{"compound": "AlGa₂N₃", "space_group": "#44", "lab value": "AlGa2N3 (alloy, P63mc): band gap 4.09 eV (film, photoluminescence peak)", "method": "r²SCAN+rVV10", "calculated band gap [eV]": 2.96}
{"compound": "Zn₁₆Si₁₆N₃₁H", "space_group": "#1", "method": "r²SCANh", "calculated band gap [eV]": 3.06}
{"compound": "SrBiZnVO6", "space_group": "Pnma", "method": "HSE", "calculated band gap [eV]": 4.37}
{"compound": "OsSi₂", "space_group": "#64", "lab value": "band gap 1.4 eV (approximate, from intrinsic conduction, high-temperature resistivity)", "method": "HSE", "calculated band gap [eV]": 1.43}
{"compound": "Li3HfSnN3", "space_group": "P3m1", "method": "HSE", "calculated band gap [eV]": 0.89}
{"compound": "LiSbF₆", "space_group": "#148", "method": "DD-r²SCANH with spin-orbit coupling", "calculated band gap [eV]": 11.97}
{"compound": "Mg₂Ba₈Li₆NF₂₃", "space_group": "#59", "method": "HSE", "calculated band gap [eV]": 3.89}
{"compound": "Ta₃O₆N", "space_group": "#9", "method": "HSE", "calculated band gap [eV]": 3.06}